PbH3Cl (Cmc2_1, orthorhombic), external pressure of 1 GPa by HSE06+D3 → calculated lowest direct bandgap 4.844 eV
silver gallium telluride (P-4m2, tetragonal) by HSE06 → calculated lowest direct bandgap 0.520 eV, median of the energy distribution of optical transitions 4.553 eV [measured: AgGaTe2 (I-42d): band gap = 1.32 eV]
InScN2 (P-3m1, trigonal) by r²SCANh → calculated lowest direct bandgap 2.040 eV
B8 barium oxide by HSE06 → calculated lowest direct bandgap 3.868 eV, median of the energy distribution of optical transitions 9.540 eV [measured: BaO (NaCl type, Fm-3m): smallest direct gap = 3.98 eV (single crystal, 2 K, direct gap at X point)]
La2OSeF2 (R-3m, rhombohedral) by AM05 → calculated lowest direct bandgap 2.901 eV
CsHg2AlTe4 (I222, orthorhombic) by PBEsol+D3(BJ) (remark: doubtful: it relaxed to a cell whose proportions differ from the given one's by over 8%) → calculated lowest direct bandgap 0.602 eV
CsHg2GaTe4 (I222, orthorhombic), at the lattice parameters of CsHg2InTe4 by HSE06 → calculated lowest direct bandgap 2.114 eV
InAl5As5Sb (Cm, monoclinic) by DD-r²SCANH → calculated lowest direct bandgap 1.861 eV
B2PAs (R3m, rhombohedral) by GLLB-SC → calculated lowest direct bandgap 3.397 eV
La2GeBr2 (R-3m), on the lattice of La2SnBr2 by HSE06+D3 → calculated lowest direct bandgap 1.154 eV, harmonic average of the effective mass of holes over crystal directions 0.774 mₑ
CaPbZn2O2S2 (P3m1, trigonal), at the lattice parameters of SrPbZn2O2S2 by r²SCAN+rVV10 → calculated lowest direct bandgap 2.629 eV
GeBiTe3 (R-3, rhombohedral), at the lattice parameters of SiBiTe3 by B1WC → calculated lowest direct bandgap 1.090 eV